C4H9N7 (P21/m): theory against experiment

Volume. Calculations give 8.889 Å³/atom with rVV10, 9.16 Å³/atom with HSE06+D3(BJ), 8.809 Å³/atom with r2SCAN+D3(BJ) and 8.68 Å³/atom with r2SCAN+rVV10. Experiment gives 9.42 Å³/atom (273 K, diffraction).